compound & symmetry & theory & result & experimental value \\
\hline
Zn3PI3 & P3_1, No. 144 & r2SCAN+rVV10 & volume 29.3 Å³/atom & - \\
KGeBrCl2 & Pnma, No. 62 & r2SCAN & magnetic moment 0.00 μB/atom & - \\
SnMg2O4 & Cmmm, No. 65 & r2SCAN & holes' distance to the next band at their edge 0.96 eV; electrons' least distance to the next band, among the states near their edge 3.48 eV; holes' least distance to the next band, among the states near their edge 0.24 eV & - \\
AuZr3N & I4/mcm, No. 140 & r2SCAN+rVV10 & spin polarisation of the current, negative for the minority spin 0.0 %; root-mean-square Fermi velocity 2.82 10⁵ m/s; lowest plasma frequency of any direction 2.61 eV; resistivity times mean free path 19.4 10⁻¹⁶ Ω m²; resistivity times mean free path, along the best axis 16.9 10⁻¹⁶ Ω m²; resistivity times mean free path, along the worst axis 21.0 10⁻¹⁶ Ω m² & - \\
VNa3O2F4 & P1, No. 1 & r2SCAN+rVV10 & magnetic moment 0.00 μB/atom & - \\
NbZrC2 & P6_3/mmc, No. 194 & PBEsol & formation energy -0.74 eV/atom & - \\
Ga4Ge3O12 & C2/m, No. 12 & HSE06 & calculated band gap 3.94 eV & - \\
Cu2RbI3 & Cmcm, No. 63 & r2SCAN & electronic permittivity 4.13 & - \\
Zn2CuCa2P3 & P6_3/mmc, No. 194 & r2SCAN & density-of-states mass of the electrons 1.44 mₑ; electron mass in the lightest direction 0.39 mₑ; electron mass in the heaviest direction 0.66 mₑ; electrons' distance to the next band at their edge 0.05 eV; density-of-states mass of the holes 0.72 mₑ; hole mass in the lightest direction 0.23 mₑ & - \\
CdTiB2O6 & R-3c, No. 167 & r2SCAN+rVV10 & formation energy -2.62 eV/atom & - \\
HfAlTe & P4/nmm, No. 129 & r2SCAN+rVV10 & magnetic moment 0.00 μB/atom & - \\
HgTe2O5 & P-1 & r2SCAN+rVV10 & formation energy -0.92 eV/atom & - \\
Pd2Li2H & P4/mmm, No. 123 & r2SCAN & volume 11.5 Å³/atom & - \\
ClO2F7 & C2, No. 5 & r2SCAN+rVV10 & volume 13.7 Å³/atom & - \\
Nb3Hf2H & I-4m2, No. 119 & PBEsol & logarithmic mean energy of the phonons that couple 13.0 meV; London penetration depth without defects 52 nm; coherence length without defects 32 nm; spread of the superconducting gap over the Fermi surface 41 %; product of λ and the phonons' mean square energy 419 meV² & - \\
beta-V2O5 & - & r2SCAN+rVV10 & volume 11.1 Å³/atom & V2O5 (Pmmn): volume 12.65 Å³/atom (diffraction) \\